DFT results

[r2SCAN+rVV10] Ga₄GeSb₂Se [No. 121]: V/N = 26 Å³ per atom
[r2SCAN+U] CuTiO3 [P-1]: mean free path at which the normalized cumulative κ_ph reaches 0.5 at room temperature in r²SCAN+U BTE calculations = 46.0 nm, four-phonon scattering fraction for heat-carrying modes at room temperature from the Boltzmann transport equation with r2SCAN+U = 11.3 %, enhancement of lattice thermal conductivity by isotopic purification at room temperature (r2SCAN+U) = 0.5 %
[DFT (r2SCAN)] NaLuF4 [P3]: total (electronic + ionic) dielectric constant = 9
[r2SCAN+D4] zinc blende HgSe [No. 216]: shear modulus = 13 GPa, Young's modulus of elasticity = 36 GPa [experimental value: shear modulus 14.8 GPa (isotropic average of measured elastic constants)]
[hybrid DFT (HSE06)] As₄In₂MgSn [No. 121]: computed band gap = 0.9 eV
[G₀W₀@r2SCAN] Au5Sb2 [R-3m], start: r²SCAN: τ_e at 2 eV (G₀W₀) = 9.0 fs, mean free path for inelastic scattering of 2 eV electrons at the G0W0 level = 9.8 nm, hot-hole lifetime at 2 eV (G0W0) = 14.8 fs, hole λ_inel (2 eV, G₀W₀) = 8.9 nm, mean free path for inelastic scattering of 5 eV electrons at the G0W0 level = 3.0 nm
[hybrid DFT (HSE06)] BrClCsInO₄W [No. 12]: computed smallest direct gap = 4.86 eV, computed band gap including spin-orbit coupling = 4.73 eV, volumetric mass density = 4.63 g cm⁻³, E_compound − E_competing phases = 0 meV/atom
[r2SCAN+rVV10] F₁₀H₅Li₄Mg₄Rb₃ [No. 65]: bulk modulus B = 60 GPa
[DFT (r2SCAN)] GeSSe [No. 164]: V/N = 41 Å³ per atom
[r2SCAN's bands fitted to HSE06's (with spin-orbit coupling)] Zn2AuInTe4 [I-4], temperature: 600, bands: hse06, carriers: holes, doping: 19: bandgap of the input band structure (HSE06 with SOC) = 0.77 eV
[DFT (r2SCAN)] Lu2Hf2N3 [C2/m]: formation energy per atom = -1.7 eV atom⁻¹
[r2SCANh] C₃CsF₁₅Hf₆N₆O₂ [No. 8]: computed smallest direct gap = 4.69 eV, computed band gap including spin-orbit coupling = 4.68 eV, volumetric mass density = 5.25 g cm⁻³, E_compound − E_competing phases = 34 meV/atom